| Formula | Symmetry | Case | Functional | Remark | Result | lab value |
|---|---|---|---|---|---|---|
| Mo2Se3Te | P3m1 | +2.4% biaxial strain in the (0001) plane | DFT (PBE) | - | mean electron mass 0.70 m_e | - |
| InYO3 | R32, #155 | - | DFT (r2SCAN) | - | volume 13.7 Å³/atom | InYO3 (P63cm): volume = 13.86 Å³/atom (diffraction) |
| Mo4S3Se4Te | Cm, #8 | under uniaxial strain of +0.8% in the [010] direction | PBE+D3(BJ) | doubtful | mean electron mass 0.63 m_e | - |
| ZrTa2N3 | C2/m | - | DFT (PBE) | - | mean distance from the Ta site to its 6 nearest neighbours 2.220 Å | - |
| GaScB2N4 | Cm | on the lattice of GaAlB2N4 | PBE0 | - | computed smallest direct gap 4.693 eV | - |
| Mo2W | Fmmm, #69 | (001) in-plane biaxial strain of -1.5% | DFT (PBE) | - | longest distance from W to its first shell of neighbours 2.761 Å; strain normal to the (001) plane 1.306 % | - |
| Mo4S5SeTe2 | P3m1 | at 1 GPa | DFT (LDA) | - | computed band gap 0.00 eV | - |
| PbCdSSe | Pmm2 | - | DFT (PBE) | - | density 6.506 g/cm³; mean distance to the nearest neighbour 2.742 Å; lattice constant a 4.321 Å; lattice constant b 5.749 Å; lattice constant c 4.425 Å; mean distance from the Cd site to its 6 nearest neighbours 3.082 Å | - |